NiCuAl3 (P21/m) by DFT-r2SCAN -> magnetic moment 0.00 μB/atom
Ni$_3$V$_2$S$_6$ (nickel vanadium sulfide) (P-31m, no. 162) by DFT-r2SCAN -> formation energy -0.80 eV/atom
BaAlPa$_2$N$_5$ (barium aluminum protactinium nitride) (Immm, no. 71) by DFT-r2SCAN -> magnetic moment 0.00 μB/atom
Sr2UF8 (#139) by r²SCAN+rVV10 -> formation energy -4.13 eV/atom
Nd2TiNb2O10 (P21/c) by r²SCAN+rVV10 -> formation energy -3.37 eV/atom
Hf$_2$GeO$_6$ (P2/c, no. 13) by DFT-r2SCAN -> density 9.13 g/cm³, energy above competing phases 43 meV/atom, cohesive energy 6.85 eV/atom
NaBa$_2$IO$_6$ (Fm-3m, no. 225), species: H2O by DFT-r2SCAN -> energy given off on taking up H2O 0.65 eV per molecule, mass that the first step takes up as H2O 0.0 %
AgBr$_2$ (silver bromide) (R-3m, no. 166) by HSEsol -> formation energy -0.26 eV/atom
tetragonal double perovskite Cs$_2$AgAuCl$_6$ by DFT-HSE06 -> theoretical band gap 1.03 eV
FrVOF$_3$ (P4bm, no. 100) by r²SCAN+rVV10 -> volume 16.4 Å³/atom
CsBr$_2$F (P-6m2, no. 187) by r²SCAN+rVV10 -> density 3.36 g/cm³, energy above competing phases 54 meV/atom, cohesive energy 2.62 eV/atom
Ti$_2$FeRh$_5$B$_2$ (titanium iron rhodium boride) (P4/mbm, no. 127), compare: mixture by RPBE -> volume in RPBE 12.97 Å³ per atom, formation energy in RPBE -0.582 eV per atom, largest moment on an atom in RPBE 3.16 μB
Tl$_2$ZnI$_4$ (thallium zinc iodide) (P2$_1$, no. 4) by DFT-PBE -> volume 45.8 Å³/atom [experiment: volume = 38.66 Å³/atom (diffraction)]
KMgTlAs$_2$ (potassium magnesium thallium arsenide) (I-4m2, no. 119) by HSEsol -> formation energy -0.42 eV/atom
BaTiWO$_6$ (barium titanium tungsten oxide) (P321, no. 150) by DFT-r2SCAN -> volume 14.9 Å³/atom
Th$_2$OsN$_4$ (thorium osmium nitride) (I4/mmm, no. 139) by PBEsol, harmonic -> lowest optical phonon at Γ (negative if imaginary) by PBEsol 92 cm⁻¹, highest phonon at Γ without the LO shift by PBEsol 660 cm⁻¹, lowest phonon among the waves that double the cell (negative if imaginary) by PBEsol 49 cm⁻¹, most imaginary phonon (negative, or 0 if there is none) by PBEsol 0 cm⁻¹, top of the phonon spectrum by PBEsol 820 cm⁻¹, mean phonon frequency by PBEsol 329 cm⁻¹
Lu3TlN (#221) by DFT-r2SCAN -> magnetic moment 0.00 μB/atom
SrBe$_3$O$_4$ (strontium beryllium oxide) (P-62c, no. 190) by DFT-HSE06 -> theoretical band gap 5.75 eV
NiFeOF$_3$ (C2/m, no. 12) by r²SCAN+rVV10 -> volume 10.9 Å³/atom
Ta4IrB4 (C2/m) by DFT-PBE -> density 15.02 g/cm³, energy above competing phases 34 meV/atom, cohesive energy 7.96 eV/atom, states at Fermi level 0.29 per eV per atom
ScCoB$_4$ (scandium cobalt boride) (Cmmm, no. 65) by DFT-r2SCAN -> magnetic moment 0.00 μB/atom
LiMn$_2$CuP$_2$ (lithium manganese copper phosphide) (P4$_2$22, no. 93) by DFT-r2SCAN -> formation energy -0.56 eV/atom
DyWB$_3$ (dysprosium tungsten boride) (P2$_1$/m, no. 11) by DFT-PBE -> formation energy -0.59 eV/atom
intermetallic RbSrBi (P-62m, no. 189) by r²SCAN+rVV10 -> formation energy -0.79 eV/atom
intermetallic ZrFe$_5$ (P6/mmm, no. 191) by DFT-r2SCAN -> magnetic moment 1.89 μB/atom
intermetallic Ca$_3$MnNi$_8$ (R3m, no. 160) by DFT-r2SCAN -> volume 14.6 Å³/atom
MgAl$_2$TiN$_4$ (magnesium aluminum titanium nitride) (P-3m1, no. 164) by DFT-r2SCAN -> magnetic moment 0.00 μB/atom
intermetallic Rb$_2$HgSn (Cmcm, no. 63) by DFT-HSE06 -> theoretical least direct gap 0.64 eV
Sr$_3$La$_2$Al$_2$O$_7$(O$_2$)$_2$ (I4/mmm, no. 139) by DFT-r2SCAN -> density 5.52 g/cm³, energy above competing phases 32 meV/atom, cohesive energy 5.88 eV/atom
intermetallic Th$_2$ZrPt$_3$Sn$_3$ (Imm2, no. 44) by DFT-r2SCAN -> density 11.20 g/cm³, energy above competing phases 32 meV/atom, cohesive energy 6.07 eV/atom
NaB$_2$AsO$_6$ (P1, no. 1) by DFT-r2SCAN -> volume 11.0 Å³/atom
NdCu2Sn2 (#129) by DFT-r2SCAN -> volume 20.9 Å³/atom